* monoclinic LiCuO2 in #12: GGA-PBE cell volume per atom 10 Å3/atom
* FeB-type titanium monosilicide: DFT-LDA cell volume per atom 14 Å3/atom
* hexagonal beryllium (Be) in #194: GGA-PBE cell volume per atom 8 Å3/atom; vs experiment: volume = 8.11 Å³/atom (diffraction)
* Na2LiNi3O6 in P-1: PET-OMat-S (machine-learned potential) cell volume per atom 10 Å3/atom
* monoclinic NbWS4 in #8: PBE+D3(BJ) cell volume per atom 18 Å3/atom
* C40 tantalum disilicide: PET-OMAD-S (machine-learned potential) cell volume per atom 14 Å3/atom; vs experiment: volume = 14.47 Å³/atom (diffraction)
* BaSrF4 in P4/mmm: GGA-PBEsol cell volume per atom 18 Å3/atom
* monoclinic Pb2Mg4I11Br in #6: PBEsol+D3(BJ) cell volume per atom 33 Å3/atom
* monoclinic GaAl5Sb6 in #6: GGA-PBEsol cell volume per atom 29 Å3/atom
* monoclinic BiSb3Te6 in #8: PBE+D3(BJ) cell volume per atom 32 Å3/atom
* orthorhombic Co3Fe2Pt in #25: EAM (force field) cell volume per atom 12 Å3/atom
* orthorhombic zinc silicon nitride: PET-OMAD-S (machine-learned potential) cell volume per atom 10 Å3/atom
* cubic Al3Au in #221: MACE-MPA-0 (machine-learned potential) cell volume per atom 16 Å3/atom
* trigonal AlBP2 in #156: PET-OMat-S (machine-learned potential) cell volume per atom 16 Å3/atom
* calcite-type scandium orthoborate in #167: MACE-MPA-0 (machine-learned potential) cell volume per atom 10 Å3/atom; vs experiment: volume = 9.93 Å³/atom (diffraction)
* Pb4SeSTe2 in P2/m: MACE-MPA-0 (machine-learned potential) cell volume per atom 32 Å3/atom
* Cs2MgTiBr6 in P-3m1: GGA-PBE cell volume per atom 35 Å3/atom
* NiSi2 in P-3m1: GGA-PBEsol cell volume per atom 12 Å3/atom; vs experiment: NiSi2 (Fm-3m): volume = 13.17 Å³/atom (diffraction)
* zinc-blende GaN in F-43m: GFN1-xTB (tight binding) cell volume per atom 13 Å3/atom; vs experiment: GaN (P63mc): volume = 11.52 Å³/atom (diffraction)
* monoclinic Ga3Al2AsSb4 in #8: GGA-PBE cell volume per atom 29 Å3/atom
* TaFe in Pm-3m: GGA-PBEsol cell volume per atom 14 Å3/atom
* orthorhombic AlIn2GaSe4 in #23: PET-OMat-S (machine-learned potential) cell volume per atom 26 Å3/atom
* trigonal GaBP2 in #156: PBE+D3(BJ) cell volume per atom 16 Å3/atom
* monoclinic K4ZnPAs in #8: GGA-PBEsol cell volume per atom 34 Å3/atom